DFT results

BaAuP [P6₃/mmc], Sn incorporated on the P sublattice, with 25% tin; DFT-r2SCAN; cell parameter a 4.511 angstrom; unit-cell parameter c 9.351 angstrom; doped-site bond distance d_avg, averaged over the 3 nearest neighbours 2.604 angstrom; relative change in mean atomic volume 6.510 %
hexagonal perovskite BaNiO₃; DFT-r2SCAN; cell parameter a 5.649 angstrom; unit-cell parameter c 4.779 angstrom [expt.: a = 5.625, c = 4.82 Å (powder X-ray diffraction)]
WMoCr [P3m1], (11-20) face, 8.6 Å thick; DFT-HSE06; workfunction 4.82 eV
B2 W₀.₅Mo₀.₅, neutral W monovacancy, supercell of 32 atoms; DFT-PBEsol; density of states within about 0.4 eV of the Fermi energy 0.553 states/eV per atom